HfWCN (space group Pmn21) by DFT (r2SCAN) -> calculated E_gap 0.0 eV
rock-salt CaSe (space group Fm-3m), +3.38% shear strain between [001] and [110] by DFT (LDA) -> calculated E_gap 1.8 eV; vs experimental value: unstrained CaSe (NaCl structure, Fm-3m): band gap = 3.85 eV (2 K, indirect, X-Gamma)
Co₃Cu₃Sn₂ (space group Pmm2), -1.5% uniaxial deformation along [010] by DFT (PBEsol) -> calculated E_gap 0.0 eV
TaWS₄ (space group P2/m) by rev-vdW-DF2 -> calculated E_gap 0.0 eV
AlGaHfMoO₈ (space group Cm) by HSE06@PBE -> calculated E_gap 3.5 eV
In₂SbAs (space group P4̄m2) by HSEsol -> calculated E_gap 0.0 eV; vs experimental value: InAs0.50Sb0.50 (alloy, zinc blende, F-43m): band gap = 0.11 eV (film, 5 K, magneto-infrared transmission)
bismuth metasilicate (space group Cmc2₁) by PBE+D3(BJ) -> calculated E_gap 2.7 eV
KNaTa₂O₆ (space group P4/mmm) by hybrid DFT (HSE06) -> calculated E_gap 3.7 eV
Sr₂GaVO₆ (space group Fm3̄m) by hybrid DFT (HSE06) -> calculated E_gap 2.8 eV
Sr₂ZrTiO₆ (space group Fm3̄m) by DFT (PBE) -> calculated E_gap 2.5 eV
CsCl-type cesium bromide (space group Pm3̄m), +2.4% biaxial strain parallel to (110) by DFT (LDA) -> calculated E_gap 4.4 eV; vs experimental value: unstrained CsBr (CsCl type, Pm-3m): band gap = 7.3 eV (mostly low-temperature values)
Hf₂MoMnAl₂ (space group Amm2), (010)-plane biaxial strain: +2%, cell clamped out of plane by DFT (PBE) -> calculated E_gap 0.0 eV
SiGe (space group P6̄m2) by HSE06@PBE -> calculated E_gap 0.9 eV; vs experimental value: Si0.5Ge0.5 (alloy, amorphous): optical gap = 1.43 eV (film, hydrogenated a-Si,Ge:H, about 50 at.% Ge, magnetron sputtered, Tauc plot)
RuCoNi₂Si₈ (space group Cmmm), +2.25% biaxial strain parallel to (001) by LDA (VWN) -> calculated E_gap 0.0 eV
TiMo (space group Cmmm), -1% biaxial strain in the (001) plane by DFT (PBEsol) -> calculated E_gap 0.0 eV
MgCdCa8Se10 (space group P3m1) by HSE06@PBE -> calculated E_gap 2.0 eV